Simulation summary

Calculations on ordered Cu2Sn0.5Si0.5S3 (#8) with HSE (remark: doubtful: it includes the strain energy of another functional's geometry) yield an energy of formation of -0.5 eV per atom.

With r²SCAN, we obtain for Gd3HfO (#115) a net moment of 0.0 μB per atom.

Calculations on ordered Sn1.5SiGe0.5N4 (#8) (at 10 GPa) with GGA-PBEsol yield a volume of 11 Å³ per atom.

Calculations on In4SiO8 (#12) (at 8 GPa) with HSE yield a theoretical smallest direct gap of 3.188 eV.

With mTASK, we obtain for CsNa2TaSe3O (#8) (at 3 GPa) (remark: doubtful) a hole mass (harmonic mean over directions) of 1.328 m_e.

Calculations on VTaGe (#139) with MACE-MPA-0 (machine-learned potential) yield a volume of 17 Å³ per atom.

With PET-OMat-S (machine-learned potential), we obtain for ordered Mg0.5Zn0.5S0.75Se0.25 (#166) an energy of formation of -0.9 eV per atom.

With HSE, we obtain for Ba6MgAg (#139) a volume of 53 Å³ per atom.

Calculations on Ti5Cu4Al (#123) with GGA-PBEsol yield an energy of formation of -0.1 eV per atom.

With vdW-DF-C09, we obtain for CoIr3 (#221) (-1.2% biaxial strain in the (001) plane) a volume of 13 Å³ per atom.

Calculations on Ta4Cr2C3 (P3m1) with HSE yield a lowest optical phonon at the zone centre (negative if imaginary) of 55.10 cm⁻¹.

With GGA-PBEsol, we obtain for Cs2AlH4F (P4/mmm) an onset of strong absorption (10 per μm) of 4.191 eV, a reflectance at 589 nm of 8.926 %, a refractive index at 589 nm of 1.852, an extinction coefficient at 589 nm of 0.000, a refractive index at 193 nm of 2.005 and an extinction coefficient at 193 nm of 0.748.

With rigid-ion Morse (force field), we obtain for MnAl2GeO6 (R3) a volume of 9 Å³ per atom.

Calculations on Ag3Cl5 (#12) (+1% uniaxial strain along [010]) with PET-OMat-S (machine-learned potential) yield a volume of 27 Å³ per atom.

With r²SCAN, we obtain for Ti3Si5C8 (P3m1) (+2% biaxial strain in the (11-20) plane) an energy relative to the unstrained cell of 11.98 meV/atom and a mean in-plane stress, positive in tension of 8.401 GPa.

With MACE-MPA-0 (machine-learned potential), we obtain for Zn2ScAl3O8 (Cm) a shear modulus (Hill average) of 73.10 GPa, a Young's modulus (Hill average) of 193.5 GPa, a Poisson's ratio (Hill average) of 0.324, a longitudinal speed of sound in a polycrystal of 8.059 km/s, a transverse speed of sound in a polycrystal of 4.116 km/s and an elastic Debye temperature of 625.5 K.

With GGA-PBEsol, we obtain for In4B2As5Sb (#156) a shear modulus (Hill average) of 21.20 GPa, a Young's modulus (Hill average) of 56.98 GPa, an elastic constant C11 of 79.83 GPa, an elastic constant C12 of 47.60 GPa, an elastic constant C13 of 41.17 GPa and an elastic constant C33 of 138.4 GPa.

With r²SCAN, we obtain for AuCuBr6 (#148) (-2% biaxial strain in the (0001) plane) a strain normal to the (0001) plane of 1.811 %.

With r²SCAN, we obtain for ordered Y3Sc0.5In0.5N4 (#10) (-1% biaxial strain in the (100) plane) a lattice constant a of 5.962 Å, a lattice constant b of 3.381 Å, a lattice constant c of 11.13 Å, a density of 6.046 g/cm³, a mean distance to the nearest neighbour of 2.375 Å and a shortest distance from Sc to its first shell of neighbours of 2.310 Å.

Calculations on La3InTe6 (#160) with r²SCAN+D3(BJ) yield a mean electron mass of 0.49 electron masses.

With GGA-PBEsol, we obtain for ordered CsAl0.5Ga0.5S2 (#5) an energy of formation of -1.2 eV per atom.

Calculations on Rh4Co2In2BC (#139) with GGA-PBEsol yield a density of states within about 0.2 eV of the Fermi level of 0.591 states/eV per atom, a spin polarisation near the Fermi level of -37.79 %, a shear modulus (Hill average) of 97.72 GPa, a Young's modulus (Hill average) of 256.0 GPa, an elastic constant C11 of 343.3 GPa and an elastic constant C12 of 207.7 GPa.

Calculations on PtPdZnGa (P4mm) (on the lattice of PtPdAgGa) with HSEsol yield a density of states within about 0.2 eV of the Fermi level of 0.231 states/eV per atom and a mean Fermi velocity of 9.178 10⁵ m/s.

Calculations on Os4Au5 (#139) with AM05 yield a density of states within about 0.2 eV of the Fermi level of 0.842 states/eV per atom.

Calculations on yttrium fluoride (#59) with r²SCAN yield a volume of 12 Å³ per atom. Measurements on YF3 (Pnma) find a volume of 11.95 Å³/atom (diffraction).

With N12-SX, we obtain for SnTiPtSe6 (#162) a theoretical band gap of 0.0 eV.

Calculations on Fr4CdP2 (#166) with PET-MAD-S 1.6 (machine-learned potential) yield an energy of formation of -0.4 eV per atom.

Calculations on Cd2Al2Se3Te2 (#164) with DD-r²SCANH yield a theoretical band gap of 2.0 eV.

With GGA-PBEsol, we obtain for Ti2Nb3CrN6 (#156) a density of states within about 0.4 eV of the Fermi level of 0.445 states/eV per atom, a spin polarisation near the Fermi level of 2.62 % and a largest spin moment on one atom of 1.964 μB.

Calculations on ordered Ti0.5Hf2.5Ta2 (#123) with PET-OMat-S (machine-learned potential) yield an energy of formation of 0.2 eV per atom.

With SevenNet-l3i5 (machine-learned potential), we obtain for KNp2S6 (Immm) a bulk modulus of 20 GPa.

Calculations on MoPd (#51) with r²SCAN yield a volume of 15 Å³ per atom.